According to optB86b-vdW, Cs2HfF6 [P-3m1] has an energy of formation of -3.60 eV/atom.
At the PBE+D3 level, Tl2S [R3] shows a volume of 29.4 Å³/atom. Experimentally, it has a volume of 28.71 Å³/atom (diffraction).
According to DD-RSH-CAM with spin-orbit coupling, CsCuS6 [P-1] (on the r2SCAN+rVV10 structure) has a computed band gap of 2.67 eV. Experimentally, it has a band gap of 2.2 eV.
According to PBE, Na7Co2O6 [C2/c] has a spin moment of Co of 2.35 μB.
At the rVV10 level, CsInTe2 [C2/c] (remark: it relaxed far from the starting structure) shows a lattice constant a of 12.571 Å, a lattice constant b of 12.553 Å, a lattice constant c of 18.231 Å and a cell angle β of 103.16 degrees.
According to r2SCAN+D4, cubic cesium tin(IV) bromide has a volume of 35.8 Å³/atom.
At the MS2 level, perovskite potassium nickel trifluoride [Pm-3m] shows an elastic constant C33 of 170 GPa, an elastic constant C44 of 38.5 GPa and an elastic constant C66 of 38.5 GPa.
According to MS2, α-calcium hydride has a volume of 11.8 Å³/atom. As measured, it has a volume of 11.98 Å³/atom (diffraction).